DFT results

Task: estimate the r²SCAN result for CoMnO4H (space group P21212).
Answer: theoretical VBM–CBM gap 0.90 eV

Q: What does r²SCAN give for sodium aurate (NaAuO$_2$) (space group Pmmm, orthorhombic)?
A: The magnetic moment is 0.00 μ_B/atom.

Task: estimate the r²SCAN result for Ge$_6$Rh$_7$Sc$_4$ (space group Im$\bar{3}$m, cubic).
Answer: ρ$_{calc}$ 8.28 g/cc, energy above the lowest-energy combination of other phases -62 meV/atom, cohesive energy per atom 5.54 eV per atom and total DOS at the Fermi energy 0.44 per eV per atom
In experiments on it, the density is 8.269 g/cm³ (U4Re7Si6 type, 293 K).

Q: What does r²SCAN give for KLaO$_4$Tc (space group C2/m, monoclinic)?
A: The maximum atomic magnetic moment μ$_{max}$ is 1.46 μB and the magnetisation μ$_{0M}$ is 0.00 T.

Q: What does r2SCAN+rVV10 give for F$_{14}$Li$_2$OTi$_2$W (space group Cc, monoclinic)?
A: The G-modulus is 20 GPa and the elastic modulus (E) is 48 GPa.

Q: What does r2SCAN+U give for CoKO$_3$Rb (space group Cmcm, orthorhombic)?
A: The average volume per atom is 16.9 Å^3/atom.

Task: estimate the r²SCAN result for titanium monosulfide (TiS) (space group P6$_3$/mmc, hexagonal).
Answer: ρ$_{calc}$ 4.45 g/cc, energy above the lowest-energy combination of other phases 65 meV/atom and total DOS at the Fermi energy 0.72 per eV per atom
Measurements on TiS (P63/mmc) find a density of 4.57 g/cm³ (x-ray).

Task: estimate the r2SCANh result for Li$_5$O$_5$Ta (space group I$\bar{4}$, tetragonal).
Answer: theoretical smallest direct band-gap energy E$_g$,dir 5.57 eV, ρ$_{calc}$ 5.02 g/cc and energy above the lowest-energy combination of other phases 53 meV/atom

Task: estimate the r2SCAN+rVV10 result for Mg$_6$O$_8$Pt (space group Fm$\bar{3}$m, cubic).
Answer: ρ$_{calc}$ 5.20 g/cc, energy above the lowest-energy combination of other phases -9 meV/atom and cohesive energy per atom 5.23 eV per atom

Task: estimate the r²SCAN result for MnSnTe$_4$Tl$_2$ (space group I$\bar{4}$2m, tetragonal).
Answer: ρ$_{calc}$ 6.80 g/cc, energy above the lowest-energy combination of other phases -9 meV/atom and cohesive energy per atom 2.87 eV per atom

Task: estimate the r2SCAN+U+rVV10 result for Tl2NiCoCl6 (space group P21/c).
Answer: ρ$_{calc}$ 5.44 g/cc and energy above the lowest-energy combination of other phases 28 meV/atom

Q: What does r2SCAN+rVV10 give for Y(BH4)Br2 (space group Imm2)?
A: The magnetic moment is 0.00 μ_B/atom.

Task: estimate the r²SCAN result for BF$_5$Na$_2$ (space group P2/c, monoclinic).
Answer: ρ$_{calc}$ 2.24 g/cc and cohesive energy per atom 4.58 eV per atom

Task: estimate the GGA-PBE result for CrN (space group P63/mmc).
Answer: bulk elastic modulus 355 GPa
Experimentally, CrN (Pnma) has a bulk modulus of 262 GPa (powder, 295 K, synchrotron XRD in a diamond-anvil cell).

Task: estimate the GGA-PBEsol result for Cu$_3$Ti$_2$Zr$_2$ (space group P6/mmm, hexagonal).
Answer: average volume per atom 15.4 Å^3/atom

Task: estimate the r²SCAN result for MoO$_6$W (space group R3, rhombohedral).
Answer: theoretical VBM–CBM gap 2.65 eV

Task: estimate the r²SCAN result for Al$_2$Au$_2$Eu (space group P4/nmm, tetragonal).
Answer: G-modulus 31 GPa and elastic modulus (E) 84 GPa

Task: estimate the r2SCAN+U result for F$_4$MnNa (space group P2$_1$/c, monoclinic).
Answer: transport spin polarization for the optimal current direction 0.0 %, largest altermagnetic band splitting 0.00 eV, average altermagnetic spin splitting 0.000 eV and energy of the lowest non-altermagnetic order relative to the lowest altermagnetic order -10.0 meV per magnetic atom

Q: What does r2SCAN+U give for F$_5$Mn$_2$OTl (space group I222, orthorhombic)?
A: The ρ$_{calc}$ is 5.43 g/cc and the energy above the lowest-energy combination of other phases is 117 meV/atom.

Q: What does r²SCAN give for BBe$_2$F$_2$LiO$_3$ (space group C2, monoclinic)?
A: The ΔH$_f$ is -3.00 eV per atom.

Q: What does r2SCANh give for Li5NbO5 (space group I-4)?
A: The theoretical VBM–CBM gap is 4.73 eV.

Q: What does r²SCAN give for FeMn$_3$S$_4$ (space group I$\bar{4}$2m, tetragonal)?
A: The average volume per atom is 20.7 Å^3/atom.

Q: What does HSEsol give for SrCuScS3 (space group Cmcm)?
A: The ΔH$_f$ is -1.86 eV per atom.

Task: estimate the GGA-PBEsol result for sodium iron arsenide (NaFeAs) (space group P4/nmm, tetragonal).
Answer: magnetic moment 0.00 μ_B/atom